When Nb3Al (Pm-3n) is measured, the formation enthalpy is -77 kJ/mol (powder, 298 K, Knudsen effusion vapour pressure). Within r²SCAN, Cr3Si-type Nb3Al is found to have a heat of formation of -0.2 eV/atom.
Rb2KP [No. 216] was studied in LAK, where its heat of formation equals -0.3 eV/atom.
BeMnF6 [P21/m] was studied in r²SCAN, where its heat of formation equals -2.9 eV/atom.
TmPtScO5 [No. 156] was studied in r²SCAN, where its heat of formation equals -2.6 eV/atom.
Within r²SCAN, KIrO4 [No. 141] is found to have a heat of formation of -0.9 eV/atom.
Cu2Mo2S5 [No. 147] was studied in r2SCAN+rVV10, where its heat of formation equals -0.7 eV/atom.
Measurements on MgCN2 (R-3m) find a formation enthalpy of -0.6537 eV/atom. MgCN2 [No. 122] was studied in r2SCAN+rVV10, where its heat of formation equals -0.7 eV/atom.
Within r2SCAN+rVV10, Ti3PtP2 [No. 44] is found to have a heat of formation of -1.1 eV/atom.
Within r²SCAN, TiPtCu2 [No. 11] is found to have a heat of formation of -0.5 eV/atom.
AlSnF7 [No. 63] was studied in r²SCAN, where its heat of formation equals -3.1 eV/atom.
Within r2SCAN+rVV10, PtSnSb [No. 198] (no spin) is found to have a heat of formation of -0.4 eV/atom.
Cs3AuIn6 [Pm-3m] was studied in r²SCAN, where its heat of formation equals -0.2 eV/atom.
RhZrSbSe5 [No. 186] was studied in r2SCAN+rVV10, where its heat of formation equals -0.7 eV/atom.
Mg3ZrO5 [C2/m] (no spin) was studied in r²SCAN, where its heat of formation equals -3.1 eV/atom.
La2FeGa6 [Fm-3m] was studied in r²SCAN, where its heat of formation equals -0.6 eV/atom.
Within HSE, LiLu(NO3)4 [No. 1] is found to have a heat of formation of -0.9 eV/atom.